VNbCP (R3m, no. 160) was studied in MACE-MPA-0 (machine-learned potential), where its volume equals 12.6 Å³ per atom.

ordered CdSe₀.₅Te₀.₅ (P4̄m2, no. 115) was studied in Stillinger-Weber (force field), where its volume equals 30.7 Å³ per atom.

Within PBEsol, TaP₂ (P6/mmm, no. 191) is found to have a volume of 14.3 Å³ per atom.

GaBAs2 (P-4m2) (-1% biaxial strain in the (001) plane) was studied in MS2, where its volume equals 17.5 Å³ per atom.

Li4Zn4AsP3 (P-43m) was studied in PET-OMAD-S (machine-learned potential), where its volume equals 15.6 Å³ per atom.

Within WC, AgCd (Pm-3m) (at 6 GPa) is found to have a volume of 17.2 Å³ per atom. As measured, AgCd (Pm-3m) at ambient pressure has a volume of 18.46 Å³/atom (diffraction).

Within PBE, CdTe ((001) plane strained biaxially by +1%) is found to have a volume of 36.1 Å³ per atom. As measured, unstrained CdTe (F-43m) has a volume of 34.01 Å³/atom (diffraction).

Within PBE, TiSi (Fm3̄m, no. 225) is found to have a volume of 16.5 Å³ per atom.

CrMo3 (Fm-3m) was studied in PET-OMAD-S (machine-learned potential), where its volume equals 14.4 Å³ per atom.

delta′-NbN (P6₃/mmc, no. 194) was studied in PET-OMat-S (machine-learned potential), where its volume equals 10.9 Å³ per atom. When it is measured, the volume is 10.55 Å³/atom (diffraction).

Within PET-OMAD-S (machine-learned potential), BInN2 (I-42d) is found to have a volume of 9.5 Å³ per atom.

cubic ReO₃ ((001) plane strained biaxially by -1.2%) was studied in PET-OMat-S (machine-learned potential), where its volume equals 13.3 Å³ per atom. In experiments on unstrained ReO3 (Pm-3m), the volume is 13.02 Å³/atom (diffraction).

Within PBEsol, TaSiC₂ (P4̄m2, no. 115) is found to have a volume of 12.2 Å³ per atom.

Within PBE, WRuN (P4/nmm, no. 129) is found to have a volume of 11.6 Å³ per atom.

Within PET-OMAD-S (machine-learned potential), VNbN₂ (P6̄m2, no. 187) is found to have a volume of 9.4 Å³ per atom.

Within rSCAN, zinc blende BeS (F4̄3m, no. 216) is found to have a volume of 14.4 Å³ per atom.

AlGa₂ (Fm3̄m, no. 225) was studied in RPBE, where its volume equals 20.9 Å³ per atom.

CaCP₂ (R3̄m, no. 166) was studied in PBEsol, where its volume equals 26.2 Å³ per atom.

LaNi₂Si₂ (I4/mmm, no. 139) was studied in PBEsol, where its volume equals 15.9 Å³ per atom.

body-centered tetragonal In (at a pressure of 1.5 GPa) was studied in PBEsol, where its volume equals 24.8 Å³ per atom. As measured, In (I4/mmm) at ambient pressure has a volume of 26.14 Å³/atom (diffraction).

Rb (Im3̄m, no. 229) was studied in r2SCAN, where its volume equals 94.9 Å³ per atom. Experimentally, Rb (Im-3m) has a volume of 88.14 Å³/atom (77 K, diffraction).

Within PBE+D3(BJ), rutile MgF2 (P42/mnm) (-2% uniaxial strain along [001]) is found to have a volume of 10.9 Å³ per atom. In the lab, unstrained MgF2 (P42/mnm) shows a volume of 10.88 Å³/atom (diffraction).

cubic NbC was studied in r2SCAN, where its volume equals 11.3 Å³ per atom. Experiment gives it a volume of 11.16 Å³/atom (diffraction).

YGa6 (Pm-3m) was studied in LDA, where its volume equals 27.8 Å³ per atom. Experiment gives YGa6 (P4/nbm) a volume of 19.07 Å³/atom (diffraction).